DFT results

beta-brass (CuZn) (Pm-3m) | revPBE | elastic constant C33 112 GPa | elastic constant C44 81.4 GPa | elastic constant C66 81.4 GPa [measured: C44 82.4 GPa (single crystal)]
Cs2SnP2Se6 (P21/c) | r2SCANh | calculated least direct gap 2.87 eV [measured: band gap 2.06 eV (monoclinic)]
KInS2 (C2/c), on the r2SCAN+rVV10 structure | G₀W₀@PBE | calculated band gap 3.62 eV
CsCuS6 (P-1) | rVV10 | volume 25.3 Å³ per atom [measured: volume 25.24 Å³/atom (diffraction)]
TmNi2B2C (I4/mmm) | rev-vdW-DF2 (remark: 4f moments left out) | net moment 0.00 μB per atom
RbOs2O6 beta-pyrochlore | HSE06+D3 | calculated band gap 0.23 eV [measured: band gap 0 eV (a metal, no gap)]
B2 RhAl (Pm-3m) | HSE06+D3 | energy of formation -1.42 eV per atom [measured: formation enthalpy -212.7 kJ/mol, or -1.102 eV/atom (powder, direct synthesis calorimetry)]
EuTiO3 (Pm-3m) | vdW-DF2 | volume 12.7 Å³ per atom [measured: volume 11.91 Å³/atom (diffraction)]
hcp Sc (P63/mmc) | BLYP | longitudinal speed of sound 5.57 km/s | transverse speed of sound 3.19 km/s | Debye temperature 361 K [measured: longitudinal speed of sound 5.57 km/s (polycrystal, transducer transit time), transverse speed of sound 3.07 km/s, Debye temperature 360 K (hcp)]
PbF2 (Fm-3m) | r2SCANh | bulk modulus 78 GPa [measured: bulk modulus 63 GPa (at 296 K, from adiabatic elastic data)]
KH3Se2O6 (Pbcn) | LDA | calculated band gap 4.31 eV [measured: optical gap 4.88 eV (single crystal, 293 K, optical absorption edge)]
MnGeP2 (I-42d) | B3LYP | lattice constant a 5.688 Å | lattice constant c 10.821 Å